DFT results

DFT-r2SCAN predicts that CuAl2-type Ta2Ni has a V/N of 15 Å^3/atom. Experimentally, it has a volume of 15.55 Å³/atom (diffraction). PET-OMAD-S (machine-learned potential) gives Bi1 Cs1 S2 [R3m] a V/N of 30 Å^3/atom. DFT-PBEsol predicts that PTeS2 [P1] has a V/N of 29 Å^3/atom. DFT-PBEsol predicts that Al1 P1 Si1 [P3m1] has a V/N of 20 Å^3/atom. DFT-PBEsol predicts that Ag1 Al1 S2 [P3m1] has a V/N of 18 Å^3/atom. Experimentally, it has a volume of 18.14 Å³/atom (diffraction). DFT-r2SCAN predicts that Cd3 Mg3 Se2 Te4 [Cm] has a V/N of 32 Å^3/atom. MACE-MPA-0+D3(BJ) (machine-learned potential) gives ordered In0.5Ga0.5As [P3m1] (1/1 superlattice) a V/N of 26 Å^3/atom. DFT-PBEsol predicts that KNaCu2Se2 [P-3m1] has a V/N of 22 Å^3/atom. DFT-r2SCAN predicts that ZrSnSi2O8 [I-4] (1 + 1 superlattice) has a V/N of 10 Å^3/atom. PET-OMat-S (machine-learned potential) gives As2 Mn1 P2 Ru1 [P2/m] (1/1 superlattice) a V/N of 15 Å^3/atom. DFT-PBEsol predicts that Nb1 W5 [C2/m] has a V/N of 16 Å^3/atom. DFT-PBEsol gives CuNiO2 [Pmmm] (1 + 1 superlattice) a V/N of 10 Å^3/atom. DFT-PBEsol predicts that ScTi2Co [P21/m] has a V/N of 16 Å^3/atom. DFT-PBEsol predicts that Au1 O2 Y1 [P6_3/mmc] has a V/N of 16 Å^3/atom. HSE06+D3 gives Cl1 H2 I3 Lu1 Y1 [P3m1] (1/1 superlattice) a V/N of 25 Å^3/atom. MACE-MPA-0 (machine-learned potential) predicts that Co1 Sn2 [I4/mcm] has a V/N of 19 Å^3/atom. As measured, it has a volume of 18.42 Å³/atom (diffraction).